Task: estimate the GW (G0W0@r2SCAN) result for SnCd5SeTe5 (space group Pm).
Answer: calculated band gap 0.84 eV

Q: What does HISS give for La4AsTe7 (space group P-4m2)?
A: The calculated band gap is 0.00 eV.

Q: What does HSE06 give for AgPbOBr (space group P4/nmm) (at 4 GPa)?
A: The calculated band gap is 1.56 eV.

Task: estimate the LDA result for In4GaP3As2 (space group Imm2).
Answer: calculated band gap 0.20 eV

Task: estimate the r2SCAN result for Ni2CuSn (space group Fm-3m) (-1% biaxial strain in the (111) plane).
Answer: calculated band gap 0.00 eV

Q: What does mBJ give for Cd2Ge3O8 (space group C2/m)?
A: The calculated band gap is 4.00 eV.

Q: What does DSH give for NaCl3 (space group R-3m) (-1% uniaxial strain along [1-100])?
A: The calculated band gap is 5.34 eV.

Task: estimate the HSE06 result for FeCoMn4 (space group P2_1/m).
Answer: calculated band gap 0.00 eV

Q: What does rVV10 give for C12H20CoN2O12 (space group C2/m) (at 1.5 GPa)?
A: The calculated band gap is 0.61 eV.

Q: What does DSH give for face-centered cubic Ar (+0.8% biaxial strain in the (111) plane) (remark: doubtful: the differences between the cells may be largely numerical noise or rounding)?
A: The calculated band gap is 14.74 eV.
In the lab, unstrained Ar (solid, Fm-3m) shows a band gap of 14.16 eV.

Q: What does HSE06 give for LiSeAsS (space group Cm)?
A: The calculated band gap is 0.95 eV.

Q: What does PBEsol+DMFT give for RhCo3Ag3Cu (space group P-4m2)?
A: The calculated band gap is 0.00 eV.

Q: What does PBEsol give for In4SiS4 (space group Cc) (+2% uniaxial strain along [010], other dimensions held)?
A: The calculated band gap is 0.66 eV.

Task: estimate the HSE12s result for Au2ScAsSe4 (space group I-4).
Answer: calculated band gap 1.20 eV

Task: estimate the r2SCAN result for ordered FeAl1.5Ga0.5 (space group C2) (on the lattice of Ru2Al3Ga).
Answer: calculated band gap 0.25 eV

Task: estimate the PBE0 result for La2O3 (space group Pnma) (+0.5% biaxial strain in the (100) plane).
Answer: calculated band gap 4.61 eV
Experimentally, unstrained La2O3 (P-3m1) has a band gap of 6.0 eV (indirect, approximate).

Q: What does LDA give for Ba3Ta2O3S4 (space group P6_3)?
A: The calculated band gap is 0.00 eV.

Q: What does HSE06 give for Ba3Zn2Sn4 (space group C2/m)?
A: The calculated band gap is 0.00 eV.

Q: What does PBEsol give for Cu2HgSnTe4 (space group Ama2)?
A: The calculated band gap is 0.00 eV.

Task: estimate the M11 result for Cu2SiSe3 (space group P2_1/c) (-0.75% biaxial strain in the (001) plane) (remark: doubtful: the k-points may have missed a band edge, or a crossing of bands).
Answer: calculated band gap 6.49 eV

Task: estimate the PBE0 result for Cu2GaAlO4 (space group P-3m1) (+1.6% biaxial strain in the (0001) plane).
Answer: calculated band gap 3.13 eV
In the lab, unstrained CuAl0.5Ga0.5O2 (alloy, R-3m) shows a band gap of 2.84 eV (optical absorption).

Q: What does PBEsol give for TiNb3B4 (space group Pmm2)?
A: The calculated band gap is 0.00 eV.

Task: estimate the HSE06 result for CdFe3O4 (space group R-3m) (remark: doubtful).
Answer: calculated band gap 1.32 eV

Task: estimate the N12 result for NiTe2O6F2 (space group P-3) (on the lattice of PtTe2O6F2).
Answer: calculated band gap 0.46 eV